Computed values

DFT-LDA run on Ta3Nb2C5 (space group C2/m), -1% uniaxial strain along [010] finished: DOS within ~0.2 eV of EF = 0.323 states/eV per atom, ΔE vs. the undeformed cell = 1.908 meV atom⁻¹, uniaxial normal stress (compression negative) = -5.504 GPa
GGA-PBEsol run on Sc2ZrAs2Se2 (space group Pmmm) finished: a-axis lattice constant = 5.335 Å, b-axis length = 5.352 Å, length of lattice vector c = 5.365 Å, density ρ = 5.299 g/cm^3, avg. NN distance rNN = 2.669 Å, distance from selenium to the closest atom in its first coordination shell = 2.668 Å
DFT-LDA run on β-Bi₂Pd, under biaxial strain of +2.4% in the (001) plane finished: volume = 24.3 A^3/atom [experiment: unstrained Bi2Pd (I4/mmm): volume 24.46 Å³/atom (diffraction)]
DFT-LDA run on Mn₃S₄ (space group Fd3̄m) (remark: not the ground state) finished: DOS within ~0.4 eV of EF = 0.703 states/eV per atom, spin polarisation of the electronic states near the Fermi level = -61.52 %, highest spin magnetic moment among all atomic sites = 3.882 Bohr magnetons
GGA-PBEsol run on CuGaO₈W₂ (space group C2/c), under biaxial strain of +2% in the (100) plane finished: electron effective mass = 1.94 m₀
GGA-PBE run on Al₄Cu₂IrNi₃ (space group P3m1) finished: formation energy = -0.36 eV atom⁻¹
GGA-PBE run on CuSbS2 (space group C2/m) finished: formation energy = -0.09 eV atom⁻¹ [experiment: CuSbS2 (Pnma): formation enthalpy -126.9 kJ/mol, or -0.3288 eV/atom (powder, 298 K, EMF with a Cu+ solid electrolyte)]
GGA-PBE run on Cs2AuInBr6 (space group Fm-3m), at 0.5 GPa finished: a-axis lattice constant = 11.11 Å, density ρ = 5.126 g/cm^3, avg. NN distance rNN = 3.003 Å, distance from cesium to the closest atom in its first coordination shell = 3.926 Å, maximum distance from Cs to its first-shell neighbors = 3.926 Å, volume strain εV = -1.816 %
PBEsol+SOC run on MoReSe4, sheet finished: DOS within ~0.2 eV of EF = 0.479 states/eV per atom
GGA-PBE run on wurtzite AlAs, at the lattice parameters of GaAs finished: lowest zone-center optical phonon frequency (negative if imaginary) = 72.38 cm-1
GGA-PBEsol run on ordered LiCl₀.₈Br₀.₂ (space group Immm), +2.4% equibiaxial strain in (010), other strain components zero finished: avg. NN distance rNN = 2.564 Å, distance from bromine to the closest atom in its first coordination shell = 2.572 Å, maximum distance from Br to its first-shell neighbors = 2.731 Å
rev-vdW-DF2 run on MnAsTe3 (space group C2/m) finished: DOS within ~0.2 eV of EF = 0.550 states/eV per atom, highest spin magnetic moment among all atomic sites = 2.658 Bohr magnetons
GGA-PBE run on FScSe₃Zn₂ (space group P6̄m2), P = 8 GPa finished: theoretical Eg (direct) = 1.298 eV
PBEsol+D3 run on InTe (space group Fm-3m), at 4 GPa finished: volume = 26.7 A^3/atom [experiment: InTe (Fm-3m) at ambient pressure: volume 29.22 Å³/atom (diffraction)]
GGA-PBEsol run on cubic perovskite CsF₃Mg, under uniaxial strain of +3% in the [111] direction, other dimensions fixed (remark: doubtful) finished: harmonic mean of the directional hole effective masses = 1.288 m₀
r²SCAN run on Ca₂InSe₅Y (space group Cmc2₁) (remark: doubtful: it includes the strain energy of another functional's geometry) finished: formation energy = -1.76 eV atom⁻¹
GGA-PBE run on ordered Sc₀.₂₅Ga₀.₅Al₀.₂₅N (space group Pm) (remark: doubtful) finished: harmonic mean of the directional hole effective masses = 2.774 m₀
r²SCAN run on O₆TeW (space group P4/mmm) finished: elastic-constant Debye temperature TD = 662.2 K
PBE+U+D3(BJ)-ATM run on orthorhombic O₅V₂ (space group Pmmn), P = 2 GPa (remark: without LO-TO splitting) finished: ω_max(Γ) = 1018 cm-1 [experiment: O5V2 (Pmmn) at ambient pressure: highest zone-centre phonon 992 cm⁻¹ (Raman spectroscopy)]
DFT-LDA run on GaAl4P4As (space group R3m), at 6 GPa finished: harmonic mean of the directional hole effective masses = 0.328 m₀
GGA-PBEsol run on V (space group Im3̄m) finished: volume = 12.9 A^3/atom [experiment: volume 13.85 Å³/atom (diffraction)]
r²SCAN run on ordered Ge₀.₅Si₀.₅O₂ (space group Imm2), P = 5 GPa finished: a-axis lattice constant = 5.386 Å, b-axis length = 7.965 Å, length of lattice vector c = 9.151 Å, density ρ = 2.787 g/cm^3, avg. NN distance rNN = 1.624 Å, distance from oxygen to the closest atom in its first coordination shell = 1.585 Å
PET-OMAD-S (machine-learned potential) run on Al4Sb3As (space group Amm2) (remark: without LO-TO splitting) finished: ω_max(Γ) = 348 cm-1
PET-MAD-S 1.6 (machine-learned potential) run on ordered Ga₀.₈Al₀.₂As₀.₈Sb₀.₂ (space group Imm2), -1.2% strain applied along the [001] axis finished: ΔE vs. the undeformed cell = 0.768 meV atom⁻¹, uniaxial normal stress (compression negative) = -0.835 GPa